With GFN1-xTB (tight binding), we obtain for SiC (#44) (-3% (001) biaxial strain) a ΔE vs. the undeformed cell of 21.09 meV atom⁻¹ and a half-trace of the in-plane stress tensor (compression negative) of -9.951 GPa. Calculations on MgCd$_{2}$BeS$_{4}$ (#156) with PBEsol yield a hole effective mass (harmonic mean over directions) of 0.501 m₀. With PBEsol, we obtain for TiSO$_{5}$ (#62) a calculated E$_{gap}$ of 2.19 eV. With RPBE, we obtain for Ge$_{2}$SiC (#156) (remark: doubtful) a N(E) within ~0.2 eV of E$_{F}$ of 0.125 states/eV per atom. With PET-OMat-S (machine-learned potential), we obtain for ordered TaAs$_{0.5}$P$_{0.5}$ (#44) (+1% (001) biaxial strain) a ΔE vs. the undeformed cell of 3.681 meV atom⁻¹ and a half-trace of the in-plane stress tensor (compression negative) of 3.450 GPa. Calculations on Sc5Ga2N7 (R-3m) (+0.5% biaxial strain in the (0001) plane) with PET-OMat-S+D3(BJ) (machine-learned potential) yield a ΔE vs. the undeformed cell of 0.791 meV atom⁻¹ and a half-trace of the in-plane stress tensor (compression negative) of 2.341 GPa. Calculations on TaPtAs2Br2 (Pm) (-0.5% uniaxial strain along [010]) with PBE+D3(BJ) yield a lattice constant a of 5.923 angstrom, a unit cell dimension b of 3.244 angstrom, a unit cell dimension c of 7.460 angstrom, a calculated density of 8.537 g/cc, an average nearest-neighbor distance ⟨d$_{NN}$⟩ of 2.577 angstrom and a minimum first-shell distance around Ta of 2.607 angstrom. Calculations on ordered Sn$_{0.5}$Ge$_{0.5}$Se (#166) (ε_[11-20] = +1.2%, uniaxial) with PBEsol (remark: without LO-TO splitting) yield an ω$_{max}$(Γ) of 156 cm⁻¹. With PBE+U, we obtain for K$_{2}$MnNiF$_{6}$ (#160) a maximum spin magnetic moment on a single atom of 4.650 μ_B. With PBEsol, we obtain for GaIn$_{2}$BN$_{4}$ (#8) (external pressure of 4 GPa) a calculated smallest valence-to-conduction band gap at the same k-point of 0.455 eV. In experiments on CoF2 (P42/mnm), the volume is 11.69 Å³/atom (diffraction). Calculations on CoF$_{2}$ (#136) with PBEsol yield an atomic volume of 11.3 Å³/atom. Calculations on a sheet of AlCl3 (-1% biaxial strain in its plane) with r2SCAN (remark: doubtful) yield a conduction-band effective mass of 1.26 m₀. Calculations on a nanosheet of InSbSTe$_{2}$ (in the unit cell of BiSbSTe$_{2}$) with PBE (remark: without LO-TO splitting) yield an ω$_{max}$(Γ) of 216 cm⁻¹. Experiment gives CuCl (F-43m) a band gap of 3.4 eV (zincblende). Calculations on zinc blende CuCl (initialized as B3 (zinc blende)) with RPBE yield a calculated E$_{gap}$ of 0.55 eV. Calculations on CdZnSeTe (R3m) (-3.6% biaxial strain in the (10-10) plane, other dimensions held) with Stillinger-Weber (force field) yield a ΔE vs. the undeformed cell of 32.49 meV atom⁻¹ and a half-trace of the in-plane stress tensor (compression negative) of -5.619 GPa. With PBEsol, we obtain for Ba$_{2}$Zr$_{2}$Ti$_{3}$O$_{12}$ (#148) (uniaxially strained by +4.5% along [11-20], zero transverse strain) a ΔE vs. the undeformed cell of 18.37 meV atom⁻¹ and a tension-positive uniaxial stress of 10.02 GPa. With PBE, we obtain for a sheet of HfTiSe2Te2 (+1.2% uniaxial strain in its plane, at right angles to a shortest lattice vector) a N(E) within ~0.2 eV of E$_{F}$ of 0.262 states/eV per atom, a ΔE vs. the undeformed cell of 1.001 meV atom⁻¹ and a uniaxial membrane stress (negative in compression) of 0.603 N/m. Calculations on KCo$_{3}$Al$_{8}$O$_{17}$ (#160) with PBE+U yield a lattice constant a of 5.645 angstrom and a unit cell dimension c of 34.41 angstrom. With PBEsol, we obtain for Ti$_{2}$Zr$_{2}$MoC$_{5}$ (#160) (-1.5% (0001) biaxial strain) an atomic volume of 10.8 Å³/atom. Calculations on Fe3Co2Ni7 (Pmmm) with PBE yield a N(E) within ~0.4 eV of E$_{F}$ of 0.815 states/eV per atom, a spin polarisation near the Fermi level of -55.48 % and a maximum spin magnetic moment on a single atom of 2.800 μ_B. With PBEsol, we obtain for TiGeO4 (Cmmm) (on the lattice of SnGeO4) an average nearest-neighbor distance ⟨d$_{NN}$⟩ of 1.968 angstrom and a mean distance d$_{avg}$ of the 6 nearest atoms from the Ti site of 2.001 angstrom. With PBE, we obtain for ordered YRe$_{2}$Si$_{0.5}$Ge$_{0.5}$C (#38) (+1.6% (001) biaxial strain) a N(E) within ~0.2 eV of E$_{F}$ of 0.513 states/eV per atom, a ΔE vs. the undeformed cell of 7.126 meV atom⁻¹ and a half-trace of the in-plane stress tensor (compression negative) of 4.659 GPa. Calculations on Y3InN4 (Pm-3m) with PBE+rVV10L yield an atomic volume of 14.3 Å³/atom. With PBEsol, we obtain for Ge7SeTe6 (R3) an atomic volume of 25.5 Å³/atom.